{"formula": "Rh3Ni5 intermetallic", "sg": "I-4m2", "xc": "PBEsol", "ρ [g/cm^3]": 10.71, "mean nearest-neighbor separation [Å]": 2.516, "cell length a [Å]": 3.587, "c lattice constant [Å]": 14.51, "mean bond length between the Ni site and its 12 nearest neighbours [Å]": 2.542}
{"formula": "calcium hafnium niobium selenide Ca2HfNbSe6", "sg": "P4/mmm", "case": "on the lattice of Sr2HfNbSe6", "xc": "r²SCAN", "mean density of states in a window of roughly ±0.2 eV centred on E_F [states/eV per atom]": 0.318}
{"formula": "PtAuPb2 intermetallic", "sg": "P-3m1", "xc": "MS2", "mean density of states in a window of roughly ±0.2 eV centred on E_F [states/eV per atom]": 0.424, "mean Fermi speed [10⁵ m/s]": 8.722}
{"formula": "FeMn3Pd3", "sg": "Cm", "xc": "HSE06", "remark": "not the ground state", "magnetic moment [μB/atom]": 2.36}
{"formula": "Pt2Ni3TiAl6 intermetallic", "sg": "Amm2", "xc": "PET-OMat-S (machine-learned potential)", "remark": "without LO-TO splitting", "highest-frequency Γ mode without LO–TO splitting [cm-1]": 371}
{"formula": "Ga2BPAs2", "sg": "Imm2", "xc": "r²SCAN", "reciprocal of the direction-averaged inverse hole effective mass [mₑ]": 0.190}
{"formula": "TaMnIrRh intermetallic", "sg": "I-4m2", "xc": "r²SCAN", "remark": "doubtful: it relaxed to a cell whose proportions differ from the given one's by over 8%", "magnetic moment [μB/atom]": 0.00}
{"formula": "CdMg3S2Te2", "sg": "R3m", "xc": "SevenNet-0 (machine-learned potential)", "ΔE_f [eV/atom]": -0.99}
{"formula": "strontium manganese antimonide SrMnSb2", "sg": "P4/nmm", "case": "-0.75% biaxial strain in the (001) plane", "xc": "r²SCAN", "lattice strain Δd/d_0 of the (001) planes [%]": 0.475}
{"formula": "Sb2S3", "sg": "R-3c", "xc": "PBEsol", "remark": "doubtful: it relaxed to a cell whose proportions differ from the given one's by over 8%", "calculated E_g^dir [eV]": 0.820, "lab value": "Sb2S3 (Pnma): smallest direct gap 1.72 eV (single crystal, direct, optical absorption)"}
{"formula": "CeCoGeH", "sg": "P4/nmm", "case": "-1.6% biaxial strain in the (110) plane", "xc": "r²SCAN", "atomic volume [Å³/atom]": 14.3, "lab value": "unstrained CeCoGeH (P4/nmm): volume 15.78 Å³/atom (diffraction)"}
{"formula": "CB4Cl6O", "sg": "R3m", "xc": "HSE06+D3", "calculated band gap E_g [eV]": 5.41}